1. orthorhombic LaAlTa2O8 (space group Cmmm): r²SCAN+rVV10 calculated VBM–CBM gap 3.07 eV
2. Ga5Sc3N8 (space group P3m1): HSE06 calculated VBM–CBM gap 3.40 eV
3. thortveitite-type Sc2Ge2O7: WC calculated VBM–CBM gap 4.44 eV
4. monoclinic Sr5MgSe4S2 (space group C2/m): GW (G₀W₀@r²SCAN) calculated VBM–CBM gap 3.96 eV
5. tetragonal ordered Cd0.5Zn0.5Se (space group P-4m2), ε_biax = +2% in the (001) plane, all other strains zero: LDA calculated VBM–CBM gap 0.61 eV [lab value: unstrained Cd0.5Zn0.5Se (alloy, F-43m): band gap = 2.1 eV (experimental value quoted from Adachi's 2009 compilation)]
6. KGaSi (space group P63/mmc): HSE12s calculated VBM–CBM gap 0.64 eV
7. orthorhombic InO (space group Immm): WC calculated VBM–CBM gap 0.47 eV
8. cubic Cd7Sn (space group Fm-3m), with the lattice vectors of Ag7Sn: HSE06 calculated VBM–CBM gap 0.00 eV
9. tetragonal GaAl2P3 (space group I-4m2), ε_[001] = -1.2%, uniaxial: SOGGA11-X (remark: doubtful: the pseudopotential, basis or grid may have caused an error) calculated VBM–CBM gap 3.98 eV
10. triclinic Ag2Zn2AlGaTe6 (space group P1), under 1.5 GPa: HSE06 calculated VBM–CBM gap 1.22 eV
11. orthorhombic SiO2 (space group C2221), applied [100]–[010] shear of +1.2%: r²SCAN calculated VBM–CBM gap 6.33 eV [lab value: unstrained SiO2 (phase not stated): band gap = 9.2 eV]
12. triclinic InGaSb2O8 (space group P-1): r²SCAN calculated VBM–CBM gap 1.75 eV
13. rhombohedral Ba3V2O8 (space group R-3m), under 12 GPa: LDA calculated VBM–CBM gap 3.90 eV [lab value: Ba3V2O8 (R-3m) at ambient pressure: band gap = 3.8 eV (powder, diffuse reflectance)]
14. LiHfPtIn (space group F-43m): GW (G₀W₀@HSE06) calculated VBM–CBM gap 1.58 eV
15. rhombohedral ordered ScTe0.5S0.5 (space group R3m): HSE06 calculated VBM–CBM gap 0.00 eV
16. tetragonal Ta4CuGa (space group I422): TM calculated VBM–CBM gap 0.00 eV
17. orthorhombic Ga2Al2AsP2Sb (space group Cmm2): r²SCAN calculated VBM–CBM gap 0.83 eV
18. BaGa (space group Cmcm): HSE06 calculated VBM–CBM gap 0.00 eV
19. cubic ScTi3N4 (space group Pm-3m): PBEsol calculated VBM–CBM gap 0.00 eV
20. triclinic CdGaAlSTeSe2 (space group P1): HSEsol calculated VBM–CBM gap 2.53 eV
21. tetragonal SrCuSn (space group P4/nmm): HISS+SOC calculated VBM–CBM gap 0.00 eV
22. rhombohedral Pb2Si3 (space group R-3m), with the lattice vectors of Sn2Si3: PBEsol calculated VBM–CBM gap 0.00 eV
23. monoclinic Sc3AsS2Se4 (space group Cm), ε_[010] = +2.25%, uniaxial: HSE06+D3(BJ) calculated VBM–CBM gap 1.38 eV
24. La2RuLi3 (space group R-3m): HSE06 calculated VBM–CBM gap 0.00 eV